Calculated properties

* LiAgF2 (Pmn2_1): LDA (remark: doubtful: it includes the strain energy of another functional's geometry) total-energy difference E − E_I-42d -20.96 meV/atom
* Ba3SrNb2O9 (P-3m1): PBE0@PBE calculated direct band gap 5.662 eV
* HfSi5C6 (P3m1): LDA calculated energy gap 0.98 eV
* TiCr3N2 (Imm2): PET-OMat-S (machine-learned potential) (remark: doubtful: it relaxed to a cell whose proportions differ from the given one's by over 8%) minimum optical phonon frequency ω_min at the Γ point (imaginary modes negative) -134.2 1/cm
* beta-Cu2HgI4 (I-42m), under biaxial strain of +1.2% in the (100) plane: LDA directionally averaged hole effective mass (harmonic mean) 0.360 mₑ, E_strained − E_unstrained 0.609 meV/atom, average in-plane stress (σ_xx + σ_yy)/2 (tensile > 0) 0.267 GPa
* Mo2F5 (C2/c): r2SCAN (remark: not the ground state; doubtful: it includes the strain energy of another functional's geometry) formation enthalpy -2.22 eV/atom
* goethite (HFeO2), under biaxial strain of +2% in the (010) plane: PBE net magnetization 0.00 μB per atom
* GaAlSb2 (F-43m): PBEsol (remark: doubtful: the gap is so narrow that the bands may be inverted) effective mass of electrons 0.03 mₑ
* Pb2Cd2SnS5 (R3m): PET-OMAD-S (machine-learned potential) second-order elastic constant C44 36.14 GPa, VRH Poisson's ratio 0.321, longitudinal wave velocity of the polycrystalline aggregate 3.792 km s⁻¹, transverse acoustic velocity v_T in polycrystalline form 1.948 km s⁻¹, elastic-constant Debye temperature T_D 229.3 K
* GaAl3P2As2 (Pm), +2.4% [001] uniaxial strain: GFN1-xTB (tight binding) E_strained − E_unstrained 3.449 meV/atom, uniaxial stress σ (positive in tension) 2.120 GPa
* HfMoN2 (P-6): PET-OMat-S (machine-learned potential) (remark: without LO-TO splitting) highest Γ-point phonon frequency 674 1/cm
* rosiaite-type PbSb2O6: r2SCAN lattice parameter a 5.318 Å, c lattice constant 5.409 Å, density 6.853 g/cm3, ⟨d_NN⟩ 2.061 Å, smallest first-neighbour distance of lead 2.574 Å, maximum distance from Pb to its first-shell neighbors 2.574 Å; vs expt.: a = 5.301, c = 5.379 Å (diffraction)
* Co3Sn2Se2 (R-3m): PBEsol density 8.472 g/cm3, ⟨d_NN⟩ 2.383 Å, lattice parameter a 5.346 Å, c lattice constant 13.60 Å, average distance from the Se site to its 3 nearest neighbors 2.253 Å
* Ba4HfV3O12 (Cmmm): PBE+U maximum spin magnetic moment on a single atom 1.470 Bohr magnetons
* Ta3MoO6 (R3): LDA electronic density of states near the Fermi level (within about 0.2 eV) 0.537 states/eV per atom
* Mg4Co3Ni5 (P6_3/mmc): PBE net magnetization 0.42 μB per atom
* Al3P2As (Imm2): PBEsol lattice parameter a 3.915 Å, b 11.74 Å, c lattice constant 5.537 Å, density 2.842 g/cm3, ⟨d_NN⟩ 2.381 Å
* 2H-CuGaO2 (P63/mmc): HSE06 calculated energy gap 2.43 eV; vs expt.: CuGaO2 (phase not stated): optical gap 3.6 eV (direct absorption edge, at F and L points)
* PbSnSTe (Pmmn), +2.4% uniaxial strain along [001]: PET-OMat-S (machine-learned potential) E_strained − E_unstrained 1.908 meV/atom, uniaxial stress σ (positive in tension) 0.764 GPa
* CsGdGeS4 (P212121): PBE+U net magnetization 1.00 μB per atom
* YGaAlN3 (Cm): PBE (remark: doubtful: it includes the strain energy of another functional's geometry) energy difference ΔE with respect to the Cc ordered configuration 2.864 meV/atom
* Pb2SnTiO6 (R3m): PBE directionally averaged hole effective mass (harmonic mean) 0.778 mₑ
* BaCoPtGa2 (P2_1/c): PBE net magnetization 0.00 μB per atom
* MnFePd6 (Fm-3m): PBE lattice parameter a 7.811 Å, density 10.44 g/cm3, ⟨d_NN⟩ 2.762 Å
* corundum-type In2O3, under biaxial strain of +3.6% in the (0001) plane: LAK mean atomic volume 13.7 Å^3/atom; vs expt.: unstrained In2O3 (R-3c): volume 12.61 Å³/atom (diffraction)
* Al4NAs3 (Amm2): SevenNet-l3i5 (machine-learned potential) formation enthalpy -0.48 eV/atom
* Ni3B (Pnma): PBEsol electronic density of states near the Fermi level (within about 0.4 eV) 0.886 states/eV per atom
* ZrSnSe4, 2D slab, keeping the ZrSnS4 lattice: PBEsol ⟨d_NN⟩ 2.664 Å, distance between the outermost atomic planes 3.307 Å, average distance from the Se site to its 3 nearest neighbors 2.677 Å
* TiMoN2 (P-6m2), keeping the HfMoN2 lattice: PBEsol calculated energy gap 0.00 eV
* LiNbO3 (P21/c), -0.75% uniaxial strain along [100]: r2SCAN+rVV10 calculated energy gap 3.83 eV; vs expt.: unstrained LiNbO3 (R3c): band gap 4.0 eV (approximate)
* InS, sheet, +1.6% biaxial strain in its plane: PBEsol E_strained − E_unstrained 3.153 meV/atom, mean in-plane 2D stress (positive = tensile) 1.238 N/m
* Ta3Zr2N5 (R-3m): MACE-MPA-0 (machine-learned potential) formation enthalpy -1.27 eV/atom